Calculated properties

In the lab, CaMnO3 (Pnma) shows an optical gap of 1.55 eV (at room temperature, from the onset of optical conductivity). At the B3LYP level, CaMnO3 in Cmcm shows a computed energy gap of 3.08 eV. As measured, HfS3 (P21/m) has an optical gap of 1.95 eV (ZrSe3 type, diffuse reflectance spectroscopy). According to LDA, HfS3 in P21/m has a computed energy gap of 0.87 eV. As measured, unstrained Mn2AlB2 (Cmmm) has a band gap of 0 eV (metallic, no gap). According to HISS, Mn2AlB2 MAB phase (+1% uniaxial deformation along [001]) has a computed energy gap of 0.00 eV. At the r2SCAN-L level, Ti3MoPb2 in Cmmm shows a computed energy gap of 0.00 eV. According to HSE12, Cs2HAuBr6 in I4/mmm (using the Cs2HAuI6 cell parameters) has a computed energy gap of 2.54 eV. At the HSE06 level, Mg2FeH6 in Fm-3m shows a computed energy gap of 4.27 eV. At the CAM-B3LYP level, Hf2Ni2GaBi in P-4m2 (using the Hf2Pt2GaBi cell parameters) shows a computed energy gap of 2.19 eV. At the HSE06 level, B2PAs in Cm shows a computed energy gap of 1.73 eV. At the AM05 level, Pd3Se in Cmcm shows a computed energy gap of 0.00 eV. At the PBEsol level, Ru4CoPtAl6 in P4/mmm (-0.5% biaxial strain in the (001) plane) shows a computed energy gap of 0.00 eV. At the WC level, Co2PdSi2 in P4/mbm shows a computed energy gap of 0.00 eV. At the HSE06 level, Hf6CuTeSe in P-6 shows a computed energy gap of 0.00 eV. At the LDA level, Ta2Pt2Se5Te3 in P3m1 shows a computed energy gap of 0.00 eV. According to B3LYP, CdLa2MnO6 in R-3 has a computed energy gap of 3.96 eV. At the HSE06 level, Sr2Ca2SiGe in Imma shows a computed energy gap of 0.84 eV. Experiment gives Li2ZnGeS4 (β, monoclinic, Pc) a band gap of 3.49 eV. At the BEEF-vdW level, Li2ZnGeS4 in Aem2 shows a computed energy gap of 2.79 eV. According to rMS-RPBEl, Y2Pt3Pd3 in Pmmm (under biaxial strain of +3% in the (001) plane, other dimensions fixed) has a computed energy gap of 0.00 eV. As measured, CuAlS2 (chalcopyrite, I-42d) has a band gap of 3.5 eV (298 K). At the HSE06 level, CuAlS2 in P63/mmc shows a computed energy gap of 2.41 eV. At the HSE06 level, BeCuGaSe3 in Cm (Cm order with 57% unlike pairs) shows a computed energy gap of 0.88 eV. At the r²SCAN level, δ-Pd2Al3 in P-3m1 (under +3.38% shear between [0001] and [11-20]) shows a computed energy gap of 0.00 eV. Experiment gives MgO (rock salt, Fm-3m) a band gap of 7.7 eV. At the PBE0-1/3 level, MgO in R3m shows a computed energy gap of 6.74 eV. According to N12-SX, BaPd2S4 in P21/m has a computed energy gap of 2.02 eV. At the PBEsol+D3 level, Bi2Ge3O9 in P63/m (-3.6% biaxial strain in the (11-20) plane) shows a computed energy gap of 2.94 eV. In experiments on Ti3Pt (Pm-3n), the band gap is 0 eV (a metal, no gap). At the HSE06 level, Ti3Pt in Pm-3m shows a computed energy gap of 0.00 eV. According to HSE06, TaMoAuAl5 in Pmm2 (+0.5% biaxial strain parallel to (100)) has a computed energy gap of 0.00 eV. At the LDA level, Au2GaSe3 in Cc (on the lattice of Au2GaTe3) shows a computed energy gap of 0.00 eV. At the r2SCAN+SOC level, Ca2ScPt7P3 in I-4m2 shows a computed energy gap of 0.00 eV. At the HSE06 level, Sn3CuAu2 in R-3c shows a computed energy gap of 0.00 eV. At the HSE12 level, La3Cu2Zn4 in C2/m shows a computed energy gap of 0.00 eV. At the HSE06 level, AuCuSO in R3m shows a computed energy gap of 0.00 eV. According to PBEsol, Zr6GeSb2 in P-6 has a computed energy gap of 0.00 eV. According to PBEsol0, Mg2MnIBr5 in Cm (ferromagnetic configuration) has a computed energy gap of 5.10 eV.